Simulation summary

r2SCAN gives B1 MgO a volume of 9.2 Å^3/atom. Measurements on it find a volume of 9.35 Å³/atom (300 K, diffraction).
PBE predicts that Al2GaNP2 (space group No. 156) has a volume of 17.3 Å^3/atom.
MS2 predicts that zinc-blende GaSb (space group No. 216) has a volume of 28.5 Å^3/atom.
PBEsol gives ordered Ga0.5Al0.5N (space group No. 26) a volume of 10.9 Å^3/atom.
PBEsol predicts that rock-salt MgSe (space group Fm-3m) has a volume of 20.2 Å^3/atom.
GFN1-xTB (tight binding) predicts that fcc Ir (space group Fm-3m) (at 8 GPa) has a volume of 14.7 Å^3/atom. As measured, Ir (Fm-3m) at ambient pressure has a volume of 14.15 Å³/atom (diffraction).
SCAN predicts that AlBNAs (space group R3m) (-1% uniaxial strain along [0001]) has a volume of 12.2 Å^3/atom.
rSCAN predicts that α-GeTe (space group No. 160) (+2% isotropic strain within the (0001) plane) has a volume of 28.7 Å^3/atom. Experimentally, unstrained GeTe (Fm-3m) has a volume of 27.27 Å³/atom (diffraction).
PBEsol predicts that bct Sn (space group No. 139) has a volume of 26.3 Å^3/atom. As measured, it has a volume of 29.51 Å³/atom (diffraction).
PBE+D4 gives zinc-blende BeTe a volume of 21.9 Å^3/atom.
PBE gives In2AlN3 (space group P-3m1) a volume of 11.4 Å^3/atom.
EAM (force field) gives L12 Pt3Cu (space group Pm-3m) a volume of 13.9 Å^3/atom.
PBEsol gives δ-WN a volume of 10.1 Å^3/atom. As measured, it has a volume of 10.23 Å³/atom (diffraction).
LDA predicts that antifluorite Mg2Si (-1% isotropic strain within the (110) plane) has a volume of 20.1 Å^3/atom. In the lab, unstrained Mg2Si (Fm-3m) shows a volume of 21.22 Å³/atom (diffraction).
PBEsol predicts that rock-salt PbSe (space group No. 225) has a volume of 28.4 Å^3/atom. Measurements on it find a volume of 28.45 Å³/atom (120 K, diffraction).
AM05 gives Pd2SrP2 (space group No. 69) a volume of 17.2 Å^3/atom. Experiment gives Pd2SrP2 (I4/mmm) a volume of 17.48 Å³/atom (diffraction).